DFT (PBEsol) predicts that Pb6S5 (C2/m) (+1% biaxial strain in the (001) plane) has a V/N of 27 A^3/atom.
PET-OMat-S (machine-learned potential) predicts that w-boron arsenide (+0.5% biaxial strain in the (10-10) plane) has a V/N of 14 A^3/atom. Experiment gives unstrained BAs (F-43m) a volume of 13.63 Å³/atom (diffraction).
MACE-MPA-0+D3(BJ) (machine-learned potential) predicts that strontium stannate (R-3c) has a V/N of 13 A^3/atom. Measurements on SrSnO3 (Pnma) find a volume of 13.13 Å³/atom (diffraction).
MACE-MPA-0 (machine-learned potential) predicts that Pd2AuInSn (P3m1) has a V/N of 20 A^3/atom.
SevenNet-l3i5 (machine-learned potential) predicts that Li2SrPbAs2 (P-3m1) has a V/N of 23 A^3/atom.
DFT (r2SCAN) predicts that Y3Sc5O4 (C2) has a V/N of 17 A^3/atom.
PET-OMAD-S (machine-learned potential) gives rubidium chloride (R3m) a V/N of 35 A^3/atom. As measured, RbCl (Fm-3m) has a volume of 35.63 Å³/atom (diffraction).
DFT (PBEsol) predicts that HfZrCS (P-6m2) has a V/N of 15 A^3/atom.
PET-OMat-S (machine-learned potential) gives NaH3N3C3O3Cl (R3m) (-2.25% biaxial strain in the (0001) plane) a V/N of 14 A^3/atom.
MACE-MPA-0 (machine-learned potential) gives ordered Ta0.5Nb0.5As2 (Cm) a V/N of 18 A^3/atom.
MS0 predicts that ordered GaP0.8Sb0.2 (R3m) has a V/N of 22 A^3/atom.
SCAN+rVV10 predicts that MgZn5S6 (P3m1) (remark: doubtful: the cell isn't fully relaxed) has a V/N of 20 A^3/atom.
B3PW91 gives silicon (Ia-3) (at 3 GPa) a V/N of 18 A^3/atom. Experimentally, Si (Ia-3) at ambient pressure has a volume of 18.26 Å³/atom (diffraction).
DFT (PBEsol) gives Sr2OIBr (Ima2) a V/N of 29 A^3/atom.
SG4 gives ordered Sn0.25Si0.75 (P-4m2) a V/N of 23 A^3/atom.
DFT (LDA) gives CsSrH2F (P4/mmm) (at 1.5 GPa) a V/N of 20 A^3/atom.